| Crystal | Symmetry | Theory | Mean atomic volume [Å3/atom] | expt. |
|---|---|---|---|---|
| ZnI2 | P1 | r²SCAN+rVV10 | 36.0 | - |
| Si39C41 | #5 | r²SCANh | 10.2 | - |
| Na2ZrSe2 | #164 | r²SCAN+rVV10 | 25.8 | - |
| Ag3Si3AsH3I3 | #2 | r2SCAN meta-GGA | 25.9 | - |
| Li2CaSiO4 | I-42m | r²SCAN+rVV10 | 10.1 | volume 10.33 Å³/atom (diffraction) |
| La2Th2TiN5 | #71 | GGA-PBEsol | 16.1 | - |
| Ba4Ti3O10 | C2/c | r2SCAN meta-GGA | 17.5 | - |
| La3InAs3 | P4/nmm | r2SCAN meta-GGA | 29.3 | - |
| Hf2TaAlC2 | #194 | r2SCAN meta-GGA | 14.5 | - |
| Ni6IrCu | #129 | r2SCAN meta-GGA | 11.2 | - |
| Cs6GaAl3As2Se6 | #4 | r²SCAN+rVV10 | 34.1 | - |
| KZr2Se4 | #63 | r²SCAN+rVV10 | 24.8 | - |
| Na5Y4Si4O17 | #82 | r2SCAN meta-GGA | 12.1 | - |
| Na2Cr2O7 | P-1 | r2SCAN meta-GGA | 13.9 | volume 14.51 Å³/atom (diffraction) |
| ordered Mg0.5Zn0.5Te | #115 | r²SCAN+rVV10 | 30.8 | - |
| Ca4Zn2As2Te3 | #164 | r²SCAN+rVV10 | 26.5 | - |
| TlCa2Mo2ReO12 | #88 | r2SCAN meta-GGA | 14.3 | - |
| AlWO4 | #14 | r²SCAN+U | 9.9 | AlWO4 (C2/m): volume 9.78 Å³/atom (diffraction) |
| CrAl3C3 | #194 | r2SCAN meta-GGA | 10.7 | - |
| In4AsP3 | I-42m | r²SCAN+rVV10 | 26.1 | - |
| BeAlGeN3 | #4 | HSEsol | 9.4 | - |
| K3Bi2V3O12 | #15 | r2SCAN meta-GGA | 15.8 | volume 15.81 Å³/atom (diffraction) |
| ErOF | Pnma | r2SCAN meta-GGA | 11.8 | - |
| Ti3VO6 | #148 | r2SCAN meta-GGA | 10.3 | - |